MACE-MPA-0 (machine-learned potential) run on (001)-oriented γ-CuTi surface, 11.7 Å thin film finished: surface energy = 2.15 J/m²
rVV10 run on C [R-3m] finished: volume = 9.1 Å³ per atom [observed: C (Fd-3m): volume 5.67 Å³/atom (323 K, diffraction)]
DFT-PBE run on Sn₂Cu₃Ag₃ [No. 25] finished: lattice constant a = 4.561 Å, lattice constant b = 5.930 Å, lattice constant c = 5.075 Å
rVV10 run on (100)-oriented Hf₃Ge₂ surface [No. 127], 7.1 Å thin film (remark: doubtful: it includes the strain energy of another functional's geometry) finished: surface energy = 2.21 J/m²
DFT-r2SCAN run on GeSc₂SeTe₃ [No. 44], neutral missing Te atom (v(Te)) (site 1 of 3), 35-atom supercell finished: computed widest gap near the Fermi level = 0.524 eV, computed gap between filled and empty levels = 0.524 eV
DFT-PBE run on ordered AlP₀.₅As₀.₅ [No. 156], neutral missing As atom (v(As)) (site 2 of 3), 48-atom supercell (remark: doubtful: the moment doesn't fit the electron count, so bands are partly filled on this k-mesh) finished: net spin moment of the cell = 0.778 μB, largest spin moment on one atom = 0.187 μB
DFT-PBEsol run on ScLaO₃ [No. 167] finished: mean electron effective mass = 1.09 electron masses
DFT-PBEsol run on Sc2AlCu [P4/mmm] finished: density of states within about 0.4 eV of the Fermi level = 0.817 states/eV per atom
PBE+D3(BJ) run on Sb₂SSeTe [No. 6], atomically thin sheet, 1-layer-thick film (remark: doubtful) finished: electron affinity = 4.39 eV
DFT-r2SCAN run on (010)-oriented Zr₂HfN₃ surface [No. 71], 4.5 Å thin film finished: work function = 2.58 eV
DFT-PBE run on (010)-oriented ordered Mg₀.₈Cd₀.₂O surface [No. 71], 8.8 Å thin film finished: mean distance to the nearest neighbour = 2.143 Å, distance between the film's outermost nuclei = 6.992 Å, shortest distance between two atoms = 2.084 Å
DFT-PBE run on ordered Ge₀.₇₅Si₀.₂₅ [No. 8], Al at the Ge position (Al(Ge)) (site 2 of 6), 1 in every 24 substituted finished: lattice constant a = 14.95 Å, lattice constant b = 4.004 Å, lattice constant c = 6.936 Å, mean distance from the doped site to its 4 nearest neighbours = 2.458 Å, change in volume per atom = 0.174 %